DFT results

According to r²SCAN, AuF<sub>5</sub>Li<sub>2</sub> (space group C2/c, monoclinic) has a r2SCAN high-frequency relative permittivity of 2.22. At the r²SCAN level, sodium magnesium hydride (space group Pnma, orthorhombic) shows a r2SCAN high-frequency relative permittivity of 3.34. At the r²SCAN level, thortveitite-type scandium disilicate shows a r2SCAN high-frequency relative permittivity of 3.33. According to r²SCAN, AgBaFTe (space group P4/nmm, tetragonal) has a r2SCAN high-frequency relative permittivity of 5.74. According to r²SCAN, orthorhombic As<sub>2</sub>BaZn<sub>2</sub> has a r2SCAN high-frequency relative permittivity of 12.49. According to r²SCAN, Ag2InAlSe4 (space group I-4) has a r2SCAN high-frequency relative permittivity of 6.99. At the r²SCAN level, barium thorate (space group Imma, orthorhombic) shows a r2SCAN high-frequency relative permittivity of 4.00. According to r²SCAN, cesium calcium chloride (space group Cmcm, orthorhombic) has a r2SCAN high-frequency relative permittivity of 2.70. According to r²SCAN, CaCuP (space group P6<sub>3</sub>/mmc, hexagonal) has a r2SCAN high-frequency relative permittivity of 11.47. At the r²SCAN level, Ba<sub>2</sub>InO<sub>6</sub>Pa (space group Fm-3m, cubic) shows a r2SCAN high-frequency relative permittivity of 4.16. According to r²SCAN, vacancy-ordered double perovskite Rb2SnCl6 (space group Fm-3m) has a r2SCAN high-frequency relative permittivity of 2.74. At the r²SCAN level, BCTSe (space group Ama2, orthorhombic) shows a r2SCAN high-frequency relative permittivity of 8.66. At the r²SCAN level, BeCO3 (space group I41/acd) shows a r2SCAN high-frequency relative permittivity of 2.38. According to r²SCAN, thorium brannerite (ThTi<sub>2</sub>O<sub>6</sub>) has a r2SCAN high-frequency relative permittivity of 5.05. At the r²SCAN level, anti-Ruddlesden–Popper As<sub>2</sub>Ba<sub>4</sub>O (space group I4/mmm, tetragonal) shows a r2SCAN high-frequency relative permittivity of 7.67. At the r²SCAN level, CaF<sub>6</sub>Sr<sub>2</sub> (space group I4/mmm, tetragonal) shows a r2SCAN high-frequency relative permittivity of 2.17. At the r²SCAN level, CsIrO<sub>4</sub> (space group C2/c, monoclinic) shows a r2SCAN high-frequency relative permittivity of 3.35. According to r²SCAN, mercuric sulfide (space group Pnma, orthorhombic) has a r2SCAN high-frequency relative permittivity of 7.05. Measurements on HgS (β, cubic, F-43m) find an electronic permittivity of 11.3. At the r²SCAN level, CdI<sub>3</sub>Li (space group P-3m1, trigonal) shows a r2SCAN high-frequency relative permittivity of 4.29. According to r²SCAN, zinc metaphosphate (space group P1, triclinic) has a r2SCAN high-frequency relative permittivity of 2.22. At the r²SCAN level, STe<sub>2</sub>Zn<sub>3</sub> (space group I-4m2, tetragonal) shows a r2SCAN high-frequency relative permittivity of 7.15. According to r²SCAN, V2O5 (space group C2/m) has a r2SCAN high-frequency relative permittivity of 4.20. In experiments on V2O5 (Pmmn), the electronic permittivity is 4. According to r²SCAN, orthorhombic lanthanum tantalate has a r2SCAN high-frequency relative permittivity of 4.69. In the lab, LaTaO4 (monoclinic P21/c) shows an electronic permittivity of 4.63 (ceramic, 300 K, infrared reflectivity fit). According to r²SCAN, lead dichloride (space group P-62m, hexagonal) has a r2SCAN high-frequency relative permittivity of 5.09. In the lab, PbCl2 (Pnma) shows an electronic permittivity of 4.5 (square of refractive index).